First-principles data

cubic strontium hafnium lead oxide (Sr2HfPbO6) (Fm-3m) (P = 5 GPa) was studied in LDA, where its compression modulus equals 191 GPa.

Within PBEsol, anatase TiO2 is found to have a compression modulus of 190 GPa. As measured, TiO2 (I41/amd) has a bulk modulus of 179 GPa (anatase, isothermal, high-pressure compression).

CsCl-type LaIn was studied in SevenNet-0 (machine-learned potential), where its compression modulus equals 45 GPa.

Within PET-OMAD-S (machine-learned potential), trigonal hafnium titanium vanadium nitride (HfTiVN3) (P3m1) is found to have a compression modulus of 261 GPa.

Within vdW-DF-cx, cubic intermetallic YAl3 (Pm-3m) (in the unit cell of YPt3) is found to have a compression modulus of 128 GPa.

trigonal cadmium zinc telluride (CdZn2Te3) (P3m1) was studied in SevenNet-l3i5 (machine-learned potential), where its compression modulus equals 40 GPa.

alpha-GeSe was studied in rev-vdW-DF2, where its compression modulus equals 29 GPa. Experiment gives it a bulk modulus of 37.9 GPa.

tetragonal intermetallic W2CoCu (P4/mmm) was studied in PET-OMat-S (machine-learned potential), where its compression modulus equals 226 GPa.